SnHg3Se4 (space group I-42m), (100) surface, 12.5 Å film
functional: r²SCAN+D3(BJ)-ATM+SOC
remark: doubtful: it includes the strain energy of another functional's geometry
surface energy σ: 0.26 J/m2

intermetallic TaNb6Ru7 (space group C2/m)
functional: HSE
density of states within about 0.4 eV of the Fermi energy: 0.260 states/eV per atom

intermetallic WPd9Zn2 (space group P4/mmm)
functional: vdW-DF-cx
density of states within about 0.4 eV of the Fermi energy: 0.707 states/eV per atom

scandium oxyiodide, nanosheet
functional: r²SCAN+D3(BJ)-ATM
E_vac − E_CBM: 3.69 eV

intermetallic Ir6NiGa5(001) surface (space group Immm), film 6.4 angstroms in thickness
functional: HSE
remark: doubtful
E_vac − E_F: 5.13 eV

MgZn2O3 (space group Cc), (010) surface, 9.6 Å film
functional: HSE
computed smallest valence-to-conduction band gap at the same k-point: 3.406 eV
lab value: MgZn2O3 (alloy, P63mc): band gap = 3.99 eV (film, optical transmission)

yttrium antimonide Y5Sb3 (space group P63/mcm), arsenic-for-antimony substitution, site fraction 1/12
functional: r²SCAN
energy of substitution: -0.26 eV

Nb2Mo3S7Se3, neutral S vacancy (site 6 of 7) in a sheet, 30-atom cell, from the pure elements
functional: GGA-PBEsol
formation energy E_f: 2.92 eV

paramelaconite (Cu4O3), carbon-for-oxygen substitution (site 1 of 2), site fraction 1/12
functional: PBEsol+DMFT
largest long-lived d-shell local moment in the paramagnetic state: 0.824 μ_B
maximum equal-time d-shell moment: 0.947 μ_B

Pb7SnSe3Te5 (space group P1), neutral antisite selenium on the lead sublattice (site 5 of 7), 32-atom supercell, elemental reference states
functional: PET-OMat-S (machine-learned potential)
formation energy E_f: 1.73 eV

γ-InSe (space group R3m), Cu substituting for Se (site 1 of 2), 1 in 14
functional: SevenNet-l3i5 (machine-learned potential)
remark: doubtful: it includes the strain energy of another functional's geometry
energy of substitution: 2.75 eV

cesium sodium fluoride CsNa2F3 (space group Immm), (010) surface plane, film 9.1 angstroms in thickness
functional: r²SCAN
surface energy σ: 0.34 J/m2

yttrium manganese silicide YMnSi (space group Pnma), neutral manganese monovacancy, 24-atom simulation cell
functional: r²SCAN+rVV10
density of states within about 0.4 eV of the Fermi energy: 0.560 states/eV per atom
spin polarization near E_F: -9.59 %
net μ_spin per cell: 3.62 μ_B
largest local magnetic moment (spin contribution): 3.812 μ_B

Ba5Nb4O15 (space group P-3m1), Ca substituting for Nb (3-fold site), 1 in 4
functional: LDA+U
computed energy separation between the highest filled and lowest empty states: 0.599 eV

Sb4Te3 (space group R-3m), nickel-for-antimony substitution (3-fold site), site fraction 1/16
functional: GGA-PBEsol
a: 4.231 Å
length of lattice vector c: 39.87 Å
doped-site bond distance d_avg, averaged over the 3 nearest neighbours: 2.613 Å
volume change per atom: -4.829 %

In5NP3As(11-20) surface (space group R3m), film 6.1 angstroms in thickness
functional: TM
valence band maximum below the vacuum level: 5.04 eV

ScTiSi (space group P4/nmm), (001) surface, 14.3 Å film
functional: GGA-PBEsol
E_vac − E_F: 3.21 eV

intermetallic Ti2CuAl3 (space group P3m1), gold-for-copper substitution, site fraction 1/4
functional: WC
density of states within about 0.4 eV of the Fermi energy: 0.702 states/eV per atom

barium lanthanum selenide BaLa2Se3 (space group P-3m1), (10-10) surface plane, film 11.3 angstroms in thickness
functional: AM05
remark: doubtful: it includes the strain energy of another functional's geometry
surface energy σ: 1.17 J/m2

LaCoBN(100) surface (space group P4/nmm), film 9.2 angstroms in thickness
functional: r²SCAN
density of states within about 0.2 eV of the Fermi energy: 0.280 states/eV per atom

La4Ge2As (space group I-42d)
functional: r²SCAN
density of states within about 0.4 eV of the Fermi energy: 0.712 states/eV per atom

InAl4PSb4 (space group I-4)
functional: MACE-MPA-0+D3(BJ) (machine-learned potential)
cell volume per atom: 27.6 Å³/atom

tantalum niobium chromium carbide Ta3Nb2CrC6 (space group P3m1), nickel-for-chromium substitution, site fraction 1/4
functional: optPBE-vdW
density of states within about 0.4 eV of the Fermi energy: 0.408 states/eV per atom
spin polarization near E_F: -2.03 %
largest local magnetic moment (spin contribution): 1.970 μ_B

GaAlSSe2 (space group Cc)
functional: LDA
remark: doubtful: it includes the strain energy of another functional's geometry
formation energy from the elements: -0.76 eV atom⁻¹